[LDA] CdCl2-type CoCl2 in R-3m: magnetization M = 1.00 μ_B/atom
[HISS] CeAs5 in P21/m: magnetization M = 0.17 μ_B/atom
[GGA-PBEsol] Co5Cu3 in R-3m: magnetization M = 1.05 μ_B/atom
[r2SCAN-L] pyrochlore Lu2V2O7, ferromagnetic configuration: magnetization M = 0.18 μ_B/atom; vs measured: Lu2V2O7 (pyrochlore, Fd-3m): saturation moment per atom = 0.169 μB (4.2 K)
[HSE06] Mn2CoGe in P4/mmm (remark: doubtful: it relaxed to a cell whose proportions differ from the given one's by over 8%): magnetization M = 2.57 μ_B/atom; vs measured: Mn2CoGe (F-43m): saturation moment per atom = 0.7475 μB (polycrystal, 5 K, SQUID)
[WC] VAg8 in I4/mmm: magnetization M = 0.38 μ_B/atom
[BEEF-vdW] Ti7In4 in R-3m (remark: doubtful): magnetization M = 0.14 μ_B/atom
[SCAN+rVV10] O in P41212: magnetization M = 1.00 μ_B/atom
[CAM-B3LYP] CsVAs2O7 in C2, (010) plane strained biaxially by +4.5%, remaining dimensions unchanged: magnetization M = 0.18 μ_B/atom
[HSE06] Ba3Tb2O5Cl2 in I4/mmm, (110) plane strained biaxially by +2.4%, remaining dimensions unchanged: magnetization M = 1.00 μ_B/atom
[BEEF-vdW] CrPt6Cu in P4/mmm, P4/mmm order with 33% unlike pairs: magnetization M = 0.25 μ_B/atom
[r²SCAN] CaCo5 in P6/mmm, under +2.4% shear between [11-20] and [1-100] (remark: doubtful: the cells may be in different spin or electronic states, so their differences needn't come from the stated change): magnetization M = 1.40 μ_B/atom